Calculated properties

1. delafossite AlAgO$_2$ in R$\bar{3}$m, point defect Co$_{Al}$, on 1 of 16 sublattice sites: r²SCAN+rVV10 substitution energy E$_{sub}$ 4.7 eV
2. Ti4MoC5 in R-3m, Si substituting for C (site 1 of 3), 1 in 20: r²SCAN+SOC electronic DOS in a window of about ±0.4 eV centered on the Fermi energy 0.266 states/eV per atom
3. Cs4KAu5 in P4/mmm, (110) surface, 5.9 Å film: WC surface energy per unit area 0.2 J m-2
4. Ni3GeSe4 in I-42m, (100) surface, 5.4 Å film: DFT (r2SCAN) electron work function 5.0 eV
5. (010)-oriented CoTi surface in Pnma, film thickness 12.2 Å: DFT (r2SCAN) surface energy per unit area 2.5 J m-2
6. M'-TaYO$_4$, point defect Ir$_{Y}$, on 1 of 4 sublattice sites: MN15-L computed largest spacing between adjacent energy levels near the Fermi level 2.606 eV, computed energy separation between the highest filled and lowest empty states 2.606 eV [experimental value: TaYO4 (P2/c): optical gap 5.1 eV (at an unstated temperature, from absorption and luminescence, on a powder)]
7. (010)-oriented HgBa$_2$O$_2$Br$_2$ surface in C2/m, film thickness 4.2 Å: r²SCAN+D4 computed minimum direct energy gap 4.079 eV
8. PdAg$_5$Pt$_2$Mg$_4$ in Cm: DFT (PBEsol) electronic DOS in a window of about ±0.4 eV centered on the Fermi energy 0.316 states/eV per atom, ΔH$_{mix}$ relative to Mg$_2$PtPd$_3$ (Cmmm) and Mg$_2$PtAg$_3$ (Cmmm) -6.551 meV atom⁻¹
9. Sn$_2$Ge$_2$S$_3$Se$_5$ in P3m1, neutral point defect Sn$_{Ge}$ (next to 6 Se), 36 atoms per supercell, pure elements as reference: DFT (LDA) defect formation energy -0.5 eV
10. Al$_4$Cu$_2$AsPSe$_4$ in C222: PET-OMat-S (machine-learned potential) bulk modulus K 67 GPa
11. In$_7$As$_6$Sb in P1, neutral point defect V$_{In}$ (site 6 of 7), 28 atoms per supercell, pure elements as reference: mBEEF (remark: doubtful: it includes the strain energy of another functional's geometry) defect formation energy 3.2 eV
12. (110)-oriented Ge$_2$C surface in I4$_1$/amd, film thickness 3.7 Å: hybrid DFT (HSE06) electronic DOS in a window of about ±0.2 eV centered on the Fermi energy 0.359 states/eV per atom
13. Ni$_3$Ca$_2$P$_4$ in P$\bar{4}$m2, point defect Pt$_{Ni}$ (site 1 of 3), on 1 of 12 sublattice sites: DFT (PBEsol) substitution energy E$_{sub}$ 0.2 eV
14. GaSF in Pnnm, freestanding sheet, 1L nanosheet: PET-OMat-S+D3(BJ) (machine-learned potential) cleavage energy E$_{cl}$ 0.4 J m-2
15. (100)-oriented Al$_4$NiLa$_2$Ge$_2$ surface in I4/mmm, film thickness 8.5 Å: DFT (LDA) electronic DOS in a window of about ±0.2 eV centered on the Fermi energy 0.533 states/eV per atom
16. (100)-oriented CrInScF$_6$ surface in C2, film thickness 5.8 Å: PBEsol+U (remark: doubtful: it includes the strain energy of another functional's geometry) surface energy per unit area 0.3 J m-2
17. LiRbCl$_2$ in Cmcm, neutral point defect Cl$_{Li}$, 48-atom host supercell: evGW@r²SCAN computed energy separation between the highest filled and lowest empty states 6.241 eV
18. Pt$_3$HfS$_2$Se$_6$ in Cm, neutral point defect Hf$_{i}$, 24-atom host supercell: PBE0 computed largest spacing between adjacent energy levels near the Fermi level 0.786 eV, computed energy separation between the highest filled and lowest empty states 0.786 eV
19. InBiS2 in C2/m, (010) surface, 7.4 Å film: hybrid DFT (HSE06) VBM depth below vacuum 4.8 eV
20. FeSN in Pmn2$_1$: DFT (PBEsol) V/N 10 Å³ per atom
21. In$_2$Au in I4/mcm: DFT (LDA) (remark: doubtful) electronic DOS in a window of about ±0.4 eV centered on the Fermi energy 0.321 states/eV per atom
22. Pt$_2$SnSSe$_5$ in P3m1: HISS computed largest spacing between adjacent energy levels near the Fermi level 0.733 eV, computed energy separation between the highest filled and lowest empty states 0.733 eV
23. Cr$_2$Se$_3$ in P$\bar{3}$1c, point defect Pt$_{Cr}$ (site 2 of 3), on 1 of 16 sublattice sites: DFT (PBEsol) substitution energy E$_{sub}$ 0.9 eV
24. Mo$_2$CrCN$_2$ in P$\bar{6}$m2, point defect P$_{N}$, on 1 of 8 sublattice sites: r²SCAN+rVV10 (remark: doubtful: the cells may be in different spin or electronic states, so their differences needn't come from the stated change) substitution energy E$_{sub}$ 0.9 eV